DFT results

[GGA-PBEsol] RbGeBrI2 [Cm], +3.6% uniaxial strain along [001]: volume = 40.0 Å³/atom
[PET-OMAD-S (machine-learned potential)] hcp ruthenium metal [No. 194], (10-10) plane strained biaxially by +1.5%: volume = 13.6 Å³/atom; vs measured: unstrained Ru (P63/mmc): volume = 13.55 Å³/atom (diffraction)
[GGA-PBE] Ba2HgB2O6 [No. 166], under an applied pressure of 5 GPa: volume = 13.8 Å³/atom
[GGA-PBEsol] HgMgSe2 [R3m]: volume = 27.5 Å³/atom
[PET-MAD-S 1.6 (machine-learned potential)] HfZr2Nb2N5 [No. 8], +1.5% uniaxial deformation along [010]: volume = 11.7 Å³/atom
[MACE-MPA-0 (machine-learned potential)] BaAg2ZrTe4 [No. 35], under an applied pressure of 4 GPa (remark: doubtful: it relaxed to a cell whose proportions differ from the given one's by over 8%): volume = 30.8 Å³/atom
[GGA-PBE] Ta2VSi6 [No. 21]: volume = 14.2 Å³/atom
[rigid-ion Morse (force field)] β-quartz silicon dioxide, (10-10) plane strained biaxially by -1%: volume = 13.7 Å³/atom; vs measured: unstrained SiO2 (P6222): volume = 13.23 Å³/atom (diffraction)
[MACE-MPA-0 (machine-learned potential)] YScTa2O8 [No. 3], -0.75% uniaxial deformation along [100]: volume = 12.6 Å³/atom
[GGA-PBEsol] BiScO3 (bismuth scandate) [No. 221], under an applied pressure of 5 GPa: volume = 12.6 Å³/atom; vs measured: BiScO3 (C2) at ambient pressure: volume = 13.73 Å³/atom (diffraction)
[GGA-PBE] Sc2GaN3 [No. 164], (0001) plane strained biaxially by -0.75%: volume = 10.8 Å³/atom
[CHGNet 0.3.0 (machine-learned potential)] B2 MgSc [No. 221]: volume = 22.9 Å³/atom
[MACE-MPA-0 (machine-learned potential)] Sn3Ge3N8 [Imm2]: volume = 11.9 Å³/atom
[GGA-PBEsol] 15R-SiC [R3m], +1% biaxial strain in the (0001) plane: volume = 10.5 Å³/atom; vs measured: unstrained SiC (P3m1): volume = 10.34 Å³/atom (diffraction)
[SevenNet-l3i5 (machine-learned potential)] CaF2-type cobalt disilicide, (001) plane strained biaxially by -2%: volume = 12.8 Å³/atom; vs measured: unstrained CoSi2 (Fm-3m): volume = 12.87 Å³/atom (diffraction)
[PBE+D3(BJ)] Fe4STe3 [No. 107], under an applied pressure of 12 GPa: volume = 16.7 Å³/atom
[GGA-PBEsol] InGaPAs [No. 156], (0001) plane strained biaxially by -1.6%: volume = 23.4 Å³/atom
[GGA-PBE] Au2In [No. 38], (001) plane strained biaxially by -3%: volume = 20.1 Å³/atom
[GGA-PBE] SnSi5C4Ge2 [No. 156], (10-10) plane strained biaxially by -1.5%: volume = 14.3 Å³/atom
[GGA-PBE] InAu7O4 [No. 12], (100) plane strained biaxially by +2%: volume = 19.6 Å³/atom
[GGA-PBE] SnBi2Te4 [No. 119], -0.5% uniaxial deformation along [001]: volume = 35.7 Å³/atom
[GGA-PBE] Co3PtNiSi5 [No. 99]: volume = 11.7 Å³/atom
[r2SCAN meta-GGA] MoV3O8 [Cm], at 12 GPa: volume = 10.8 Å³/atom
[GGA-PBE] Hg4SSeTe2 [Cm]: volume = 33.1 Å³/atom